Simulation summary

r2SCAN+rVV10 run on BSeBr (P21/c) finished: volume = 25 Å³ per atom
r2SCAN run on BeCdF4 (I4_1/a, no. 88) finished: volume = 11 Å³ per atom
r2SCAN run on MgSiS4 (C2/m, no. 12) finished: volume = 21 Å³ per atom
r2SCAN+rVV10 run on Mo5NbK2S6 (Pm, no. 6) finished: volume = 21 Å³ per atom
HSE06 run on RbInSe2O6 (P-3m1, no. 164) finished: volume = 20 Å³ per atom [experiment: RbInSe2O6 (Pnma): volume = 16.77 Å³/atom (200 K, diffraction)]
r2SCAN+rVV10 run on Sr2KSbTe4 (R-3m, no. 166) finished: volume = 37 Å³ per atom
r2SCAN run on RuMgSi (I4mm, no. 107) finished: volume = 15 Å³ per atom
r2SCAN run on CuCo (P4/mmm, no. 123) finished: volume = 11 Å³ per atom
r2SCAN run on PbCuAc (P6_3/mmc, no. 194) finished: volume = 28 Å³ per atom
PBEsol run on CuMoTi5Ge (Pmm2, no. 25) finished: volume = 15 Å³ per atom
r2SCAN run on LaPbSrF7 (Imm2, no. 44) finished: volume = 15 Å³ per atom
r2SCAN run on Ru2LiSb (Fm-3m, no. 225) finished: volume = 14 Å³ per atom
r2SCAN run on CuNiLi5Si2 (P3m1, no. 156) finished: volume = 14 Å³ per atom
r2SCAN run on NaCl-type ScAs finished: volume = 21 Å³ per atom [experiment: volume = 20.39 Å³/atom (diffraction)]
r2SCAN+rVV10 run on GaNaTe2 (Pna2_1, no. 33) finished: volume = 31 Å³ per atom
r2SCAN+rVV10 run on AuRb4Cl3 (P4/mmm, no. 123) finished: volume = 30 Å³ per atom
r2SCAN+rVV10 run on Cs2Na2TiSe4 (P42/mcm) finished: volume = 34 Å³ per atom
r2SCAN+rVV10 run on PbTlK (Imma, no. 74) finished: volume = 33 Å³ per atom
r2SCAN run on Ag2CsSb2 (I4/mmm, no. 139) finished: volume = 29 Å³ per atom
r2SCAN+rVV10 run on ScIn2P3S12 (I-4) finished: volume = 24 Å³ per atom
r2SCAN+rVV10 run on VCs3Se4 (Pnma, no. 62) finished: volume = 37 Å³ per atom
r2SCAN+rVV10 run on BiCaBa (I4/mmm, no. 139) finished: volume = 39 Å³ per atom
optB86b-vdW run on ZrICl4 (C2/c) finished: volume = 31 Å³ per atom
PBEsol run on Au2Cu (I4/mmm, no. 139) finished: volume = 15 Å³ per atom
r2SCAN+rVV10 run on Rh2KAs2 (I4/mmm, no. 139) finished: volume = 21 Å³ per atom
r2SCAN run on NbOCl3·H2O (P2_1, no. 4) finished: volume = 20 Å³ per atom
r2SCAN run on AuMg2Li (P6_3/mmc, no. 194) finished: volume = 19 Å³ per atom
r2SCAN+rVV10 run on K4Po3 (P63/mmc) finished: volume = 46 Å³ per atom
HSE06 run on Li2MgSiO4 (I-4) finished: volume = 10 Å³ per atom [experiment: Li2MgSiO4 (P21/c): volume = 10.51 Å³/atom (diffraction)]
optB86b-vdW run on NbO2I (P21/m) finished: volume = 19 Å³ per atom
r2SCAN+rVV10 run on NaBiI4O12 (Cc, no. 9) finished: volume = 15 Å³ per atom [experiment: volume = 15.65 Å³/atom (273 K, diffraction)]
PBEsol run on Co2Y2Ca (R-3m, no. 166) finished: volume = 25 Å³ per atom